Calculated properties

| crystal | symmetry | case | method | remark | result | experiment |
|---|---|---|---|---|---|---|
| (100)-oriented LaSc$_{2}$Al$_{2}$ surface | P4/mbm | t$_{film}$ = 12.8 Å | r2SCAN+D3(BJ)-ATM+SOC | - | DOS within ~0.2 eV of E$_{F}$ 1.017 states/eV per atom | - |
| (001)-oriented RbCuTe$_{3}$ surface | C2/c | t$_{film}$ = 15.4 Å | HSE06 | - | calculated energy band gap 0.00 eV | - |
| Cs$_{3}$RbMg$_{4}$P$_{4}$ | I4mm | - | TASK | - | m$_{e}$* 0.44 m0 | - |
| (100)-oriented HfCuGeSi surface | P4/nmm | t$_{film}$ = 11.1 Å | GGA-PBEsol | - | DOS within ~0.2 eV of E$_{F}$ 0.463 states/eV per atom | - |
| NbRh$_{5}$Si | P4/mmm | Fe$_{\mathrm{Rh}}$ (11-fold site), substitution level 1/20 | GGA-PBEsol | - | DOS within ~0.4 eV of E$_{F}$ 0.755 states/eV per atom; spin polarization around the Fermi energy -6.49 %; total magnetization of the cell 2.595 μ_B; largest atomic spin magnetic moment 2.475 μ_B | - |
| LiAlTe$_{2}$ (lithium aluminum telluride) | I$\bar{4}$2d | - | GGA-PBEsol | - | volume per atom 29.5 A^3/atom | - |
| (11$\bar{2}$0)-oriented Ge$_{9}$C surface | R3m | t$_{film}$ = 3.9 Å | GGA-PBEsol | - | valence band maximum below the vacuum level 4.74 eV | - |
| CaCdI$_{4}$ | C2/m | I$_{\mathrm{Ca}}^{×}$, 36 atoms/cell | r2SCAN+D3(BJ) | doubtful | largest atomic spin magnetic moment 1.158 μ_B | - |
| CoPt3Ni2 | C2/m | (100) surface, 6.5 Å film | r2SCAN+rVV10 | - | net magnetization 0.88 μB per atom | - |
| MgNi$_{2}$Ga | P4/mmm | - | r²SCAN | - | volume per atom 12.8 A^3/atom | - |
| (110)-oriented NbW$_{2}$Mo surface | Fm$\bar{3}$m | t$_{film}$ = 6.7 Å | r²SCAN | - | DOS within ~0.2 eV of E$_{F}$ 1.025 states/eV per atom | - |
| K$_{2}$PdF$_{6}$ (potassium hexafluoropalladate(IV)) | P$\bar{3}$m1 | Ag$_{\mathrm{Pd}}$, substitution level 1/6 | HSE06 | doubtful: it includes the strain energy of another functional's geometry | substitution energy 3.81 eV | - |
| MgYPd5P2 | P4/mmm | Co substituting for Pd (14-fold site), 1 in 20 | r²SCAN | doubtful | DOS within ~0.4 eV of E$_{F}$ 0.291 states/eV per atom; total magnetization of the cell 1.759 μ_B; largest atomic spin magnetic moment 1.998 μ_B | - |
| Bi$_{2}$PoSe$_{2}$ | R3m | 2D sheet, 1L nanosheet | optB86b-vdW | doubtful | valence band maximum below the vacuum level 6.03 eV | - |
| (010)-oriented delta-manganese orthogermanate surface | - | t$_{film}$ = 9.3 Å | r²SCAN | not the ground state | net magnetization 1.43 μB per atom | - |
| (001)-oriented IrRh$_{8}$ surface | I4/mmm | t$_{film}$ = 3.8 Å | GGA-PBEsol | - | DOS within ~0.2 eV of E$_{F}$ 2.180 states/eV per atom | - |
| TiTaCr$_{4}$ | F$\bar{4}$3m | V$_{\mathrm{Ti}}^{×}$, 24 atoms/cell | HISS | - | DOS within ~0.4 eV of E$_{F}$ 0.492 states/eV per atom | - |
| Ga$_{3}$Al$_{4}$N$_{3}$As$_{4}$ | Imm2 | - | PET-MAD-S 1.6 (machine-learned potential) | - | bulk elastic modulus 102 GPa | - |
| Sc$_{2}$GeSb$_{2}$Te$_{7}$ | P$\bar{3}$m1 | Sb$_{\mathrm{Sc}}^{×}$, vs. pure elements, 36 atoms/cell | r²SCAN | doubtful: it includes the strain energy of another functional's geometry | defect formation enthalpy ΔH$_{f}$ 2.93 eV | - |
| BaHSI | P63mc | neutral S vacancy, 32-atom cell, from the pure elements | r²SCAN | - | defect formation enthalpy ΔH$_{f}$ 2.35 eV | - |
| SrAuAs | P6$_{3}$/mmc | V$_{\mathrm{Sr}}^{×}$, vs. pure elements, 24 atoms/cell | HSE06 | doubtful: it includes the strain energy of another functional's geometry | defect formation enthalpy ΔH$_{f}$ 3.58 eV | - |
| AuIn | Cmcm | - | HSE06 | doubtful: it includes the strain energy of another functional's geometry | formation energy -0.24 eV atom⁻¹ | AuIn (phase not stated): formation enthalpy -0.234 eV/atom (298.15 K) |
| Mg$_{3}$Cd$_{3}$S$_{2}$Se$_{4}$ | P3m1 | Cd$_{\mathrm{Mg}}^{×}$ (next to 3 S and 1 Se), 36 atoms/cell | HSE06 | - | average displacement of first-nearest-neighbor atoms away from the defect site 0.074 Å; maximum host-atom displacement 0.095 Å | - |
| (11$\bar{2}$0)-oriented AuAlS$_{2}$ surface | R$\bar{3}$m | t$_{film}$ = 12.3 Å | SCAN | - | calculated energy band gap 2.16 eV | - |
| MgY$_{2}$O$_{4}$ | Imma | Zr$_{\mathrm{Y}}$ (6-fold site), substitution level 1/8 | HSE06 | - | calculated largest eigenvalue gap in the neighborhood of the Fermi level 5.047 eV; calculated E$_{gap}$ (HOMO-LUMO) 0.000 eV | - |
| SrCaAuO$_{2}$Cl | P2/m | - | SevenNet-l3i5 (machine-learned potential) | - | polycrystalline shear wave velocity 1.864 km s⁻¹; θ$_{D}$ from elastic constants 226.1 K | - |
| Ga$_{2}$Te$_{5}$ (digallium pentatelluride) | I4/m | W$_{\mathrm{Te}}$ (4-fold site), substitution level 1/20 | HSE06 | - | calculated largest eigenvalue gap in the neighborhood of the Fermi level 1.308 eV; calculated E$_{gap}$ (HOMO-LUMO) 1.308 eV; total magnetization of the cell 4 μ_B; largest atomic spin magnetic moment 2.967 μ_B | Ga2Te5 (I4/m): smallest direct gap 1.36 eV (film, optical absorption corrected for scattering) |
| (100)-oriented CdC$_{4}$N$_{2}$H$_{4}$Cl$_{2}$ surface | C2/m | t$_{film}$ = 11.5 Å | r²SCAN | - | EA 4.01 eV | - |
| (100)-oriented Sc$_{2}$FeAl$_{4}$Ge$_{2}$ surface | I4/mmm | t$_{film}$ = 4.0 Å | r²SCAN | - | vacuum work function 4.12 eV | - |
| In$_{2}$Al$_{3}$As$_{5}$ | Cm | - | PET-MAD-S 1.6 (machine-learned potential) | - | Hill-averaged shear modulus G$_{H}$ 33.75 GPa; isotropic Young's modulus in the Voigt–Reuss–Hill (VRH) scheme 85.88 GPa; VRH Poisson's ratio 0.272; empirical Vickers hardness estimate 5.096 GPa; aggregate compressional wave velocity V$_{P}$ 4.864 km s⁻¹; polycrystalline shear wave velocity 2.721 km s⁻¹ | - |
| SnGe$_{3}$S$_{2}$Se$_{2}$ | Cm | Li$_{\mathrm{i}}^{×}$, vs. pure elements, 32 atoms/cell | rVV10 | - | defect formation enthalpy ΔH$_{f}$ -0.31 eV | - |
| ScZn$_{2}$ | P6$_{3}$/mmc | - | HSE03 | - | DOS within ~0.4 eV of E$_{F}$ 0.645 states/eV per atom | - |